Sr₄PtO₆ [R3̄c]; GGA-PBEsol; formation enthalpy -2.37 eV/atom
Ti₃V₂N₅ [R3̄m]; PET-OMAD-S (machine-learned potential); Voigt–Reuss–Hill shear modulus 150.3 GPa; VRH Young's modulus 381.0 GPa; C11 461.4 GPa; C12 158.2 GPa; C13 201.6 GPa; C33 411.0 GPa
Pd₈Ge₃Si [Pmm2], 8 GPa; WC; DOS within ~0.4 eV of E_F 0.440 states/eV per atom
TiPd3Si3Ge [Pm]; vdW-DF-cx; V/N 15.3 Å³/atom
ScCu₄In₃O₈ [C2/m]; MACE-MPA-0 (machine-learned potential); V/N 14.1 Å³/atom
fluorite-type PtGa₂; MS2; V/N 17.2 Å³/atom [experimental value: volume = 17.21 Å³/atom (diffraction)]
MgZnO₂ [P4/mmm], uniaxial strain ∥ [110]: +3%, transverse dimensions constant; GGA-PBEsol (remark: without LO-TO splitting); highest optical phonon frequency at Γ 492 cm^-1
Nb₃WO₈ [P2/m], (001) biaxial strain, ε = +2%; SCAN; DOS within ~0.4 eV of E_F 0.441 states/eV per atom
Fe3CoNi [Fmm2], -3.6% biaxial strain in the (100) plane; PET-OMat-S (machine-learned potential); V/N 11.3 Å³/atom
GeSSe [Cc], under uniaxial strain of -3% in the [001] direction; HSE; calculated direct gap E_g,dir 2.895 eV
MnCoNi₆ [P4/mmm]; DFT-LDA; formation enthalpy 0.01 eV/atom
Sc₃Zn₂InO₈ [Cm], +1.5% biaxial strain parallel to (010), zero out-of-plane strain; MACE-MPA-0 (machine-learned potential); ΔE vs. the undeformed cell 5.314 meV per atom; average in-plane stress (tensile positive) 4.291 GPa
NbC [P63mc], on the lattice of NbN; GGA-PBE; DOS within ~0.2 eV of E_F 0.637 states/eV per atom; average v_F 4.544 10⁵ m/s
Ni8GeSi3 [Pm], -1.2% uniaxial strain along [001]; GGA-PBE; DOS within ~0.4 eV of E_F 0.423 states/eV per atom; ΔE vs. the undeformed cell 0.969 meV per atom; tension-positive uniaxial stress -2.392 GPa
CaHgF₃ [R3c]; r²SCAN; V/N 16.5 Å³/atom
As₂S₃ [R3̄m]; GW (G0W0@PBE); calculated direct gap E_g,dir 0.972 eV [experimental value: As2S3 (phase not stated): smallest direct gap = 2.8 eV (single crystal, absorption)]